alpha-WO3 (space group P4/nmm) was studied in PET-MAD-S 1.6 (machine-learned potential), where its V/N equals 13.9 A^3/atom. As measured, WO3 (P4/nmm) has a volume of 13.83 Å³/atom (diffraction).

rhombohedral HgPbO3 (space group R-3c) was studied in PBEsol, where its V/N equals 14.1 A^3/atom.

Within PET-MAD-S 1.6 (machine-learned potential), SnGeTeSe (space group Cm) (2 + 2 superlattice) is found to have a V/N of 28.4 A^3/atom.

Within GFN1-xTB (tight binding), trigonal WSeS (space group P3m1) (3 + 3 superlattice) is found to have a V/N of 17.8 A^3/atom.

CsRbSnCl6 (space group F-43m) (1 + 1 superlattice) was studied in PBE, where its V/N equals 33.2 A^3/atom.

Within PBEsol, tetragonal InAlP2 (space group P-4m2) is found to have a V/N of 22.7 A^3/atom.

rhombohedral Nb2CN (space group R-3m) was studied in PBEsol, where its V/N equals 10.8 A^3/atom.

Within PBE, trigonal AlBNP (space group P3m1) is found to have a V/N of 11.6 A^3/atom.

Within MACE-MPA-0 (machine-learned potential), Ni2Pt2GeSi3 (space group Pm) (2 + 2 superlattice) is found to have a V/N of 14.1 A^3/atom.

FeMo (space group P4/nmm) (2 + 2 superlattice) was studied in PBE (remark: not the ground state), where its V/N equals 13.7 A^3/atom.

YScO3 (space group P3m1) (1 + 1 superlattice) was studied in PET-MAD-S 1.6 (machine-learned potential), where its V/N equals 12.4 A^3/atom.

Within PET-MAD-S 1.6 (machine-learned potential), tetragonal Ga2SbAs (space group P-4m2) (2 + 2 superlattice) is found to have a V/N of 25.8 A^3/atom.

Within LDA, hexagonal Ta3CN2 (space group P-6m2) is found to have a V/N of 10.6 A^3/atom.

zinc-blende SiGe (1 + 1 superlattice) was studied in r²SCAN, where its V/N equals 21.3 A^3/atom.

Within PBE, monoclinic TaNbAsP (space group Pm) (2 + 2 superlattice) is found to have a V/N of 16.8 A^3/atom.

Within r²SCAN, tetragonal NaAgCl2 (space group P4/nmm) (2 + 2 superlattice) is found to have a V/N of 21.5 A^3/atom.

cubic BaZrO3 was studied in PBE, where its V/N equals 15.1 A^3/atom. Experiment gives it a volume of 14.73 Å³/atom (diffraction).

Within PBE, tetragonal CsRbBr2 (space group P4/mmm) (2 + 2 superlattice) is found to have a V/N of 39.6 A^3/atom.

orthorhombic AlGaAsP (space group Pmm2) (4 + 4 superlattice) was studied in PET-MAD-S 1.6+D3(BJ) (machine-learned potential), where its V/N equals 21.3 A^3/atom.

monoclinic In2AlGaN4 (space group Pm) (2 + 2 superlattice) was studied in PET-OMat-S (machine-learned potential), where its V/N equals 13.5 A^3/atom.

Within PBE, hexagonal V2GaP (space group P63/mmc) is found to have a V/N of 14.8 A^3/atom.

monoclinic TaTiNb2Re4 (space group P21/m) (2 + 2 superlattice) was studied in r²SCAN, where its V/N equals 15.9 A^3/atom.

orthorhombic HfTiSi2O8 (space group Cmmm) (2 + 2 superlattice) was studied in PBE, where its V/N equals 10.0 A^3/atom.

Within PBEsol, tetragonal Pb2SSe (space group P4/nmm) is found to have a V/N of 27.1 A^3/atom.

Within PET-OMAD-S (machine-learned potential), orthorhombic AgPt (space group Pmmn) (4 + 4 superlattice) is found to have a V/N of 15.7 A^3/atom.

Within rigid-ion Morse (force field), cubic perovskite BaGeO3 (space group Pm-3m) is found to have a V/N of 12.0 A^3/atom.

Within PET-OMat-S (machine-learned potential), Al3Au (space group I4/mmm) is found to have a V/N of 16.6 A^3/atom.

Within TPSS, monoclinic SnGeS2 (space group Cm) is found to have a V/N of 22.7 A^3/atom.

Within PET-OMAD-S (machine-learned potential), hexagonal Ag3Au3Sn2 (space group P-6m2) is found to have a V/N of 18.3 A^3/atom.

tetragonal HgZnSiS4 (space group I-4) was studied in PBEsol, where its V/N equals 21.2 A^3/atom.

Within PBEsol, tetragonal Cd2MgZnO4 (space group P-4m2) (1 + 1 superlattice) is found to have a V/N of 13.8 A^3/atom.

hexagonal LaYGe4 (space group P6/mmm) (1 + 1 superlattice) was studied in PET-OMat-S (machine-learned potential), where its V/N equals 23.0 A^3/atom.